MACE-MPA-0 (machine-learned potential) predicts that ZrTiGe2O8 (space group Immm) has a volume of 10.9 Å³/atom. PBEsol gives Ge₄Si₃C (space group Cm) (-1.2% biaxial strain in the (001) plane) a volume of 18.4 Å³/atom. PBE gives Al7P2As5 (space group R3m) (+0.5% biaxial strain in the (0001) plane) a volume of 22.9 Å³/atom. MACE-MPA-0 (machine-learned potential) predicts that Ga₂In₃N₄As (space group Imm2) has a volume of 16.1 Å³/atom. PBE predicts that Ta3VS10 (space group Cm) has a volume of 25.3 Å³/atom. PET-MAD-S 1.6 (machine-learned potential) predicts that ordered Ga₀.₄Al₀.₆P (space group I4̄m2) has a volume of 20.4 Å³/atom. RPBE gives ScInO₃ (space group R3c) (+1% biaxial strain in the (10-10) plane) a volume of 13.2 Å³/atom. rev-vdW-DF2 predicts that WReTe₄ (space group P2₁/m) has a volume of 25.7 Å³/atom. CHGNet 0.3.0 (machine-learned potential) predicts that VW (space group Cmmm) has a volume of 14.9 Å³/atom. PBE gives PdCo (space group P3m1) a volume of 13.3 Å³/atom. PBEsol gives ordered In₀.₅Al₀.₅N (space group P3m1) (-0.75% uniaxial strain along [0001]) a volume of 12.8 Å³/atom. PET-OMAD-S (machine-learned potential) gives Ru₃Pt (space group Imm2) (+2.25% biaxial strain in the (001) plane) a volume of 14.1 Å³/atom. As measured, unstrained FeSn2 (I4/mcm) has a volume of 18.97 Å³/atom (diffraction). SevenNet-0 (machine-learned potential) gives iron distannide (space group Fmmm) (+1% uniaxial strain along [001]) a volume of 18.7 Å³/atom. SevenNet-l3i5 (machine-learned potential) gives TaNbO5 (space group P2/m) (-0.75% uniaxial strain along [010]) a volume of 18.2 Å³/atom. In experiments on Al2O3 (C2/m), the volume is 9.37 Å³/atom (diffraction). PBE predicts that theta-alumina has a volume of 9.7 Å³/atom. EAM (force field) predicts that CoAg₂Cu (space group Pmm2) has a volume of 14.6 Å³/atom. LDA gives orthorhombic dimolybdenum carbide (+1% biaxial strain in the (001) plane) a volume of 12.1 Å³/atom. r2SCAN gives TiNbN₂ (space group P4/mmm) (+0.8% biaxial strain in the (110) plane) a volume of 10.3 Å³/atom. In experiments on unstrained Al (Fm-3m), the volume is 16.60 Å³/atom (diffraction). PBE predicts that Al (space group Fm-3m) (+2% uniaxial strain along [111]) has a volume of 16.6 Å³/atom. PBEsol predicts that LiBiZr₂O₆ (space group C2/m) has a volume of 14.1 Å³/atom. PBE+D3(BJ) gives ordered InP₀.₅As₀.₅ (space group P3m1) a volume of 26.9 Å³/atom. Experiment gives In (I4/mmm) a volume of 26.14 Å³/atom (diffraction). LDA predicts that indium (space group Pm3̄m) has a volume of 26.5 Å³/atom. MACE-MPA-0 (machine-learned potential) predicts that Zn₃MnO₄ (space group Pm3̄m) has a volume of 10.6 Å³/atom. rev-vdW-DF2 predicts that Mo4S3Te5 (space group Pm) has a volume of 23.6 Å³/atom.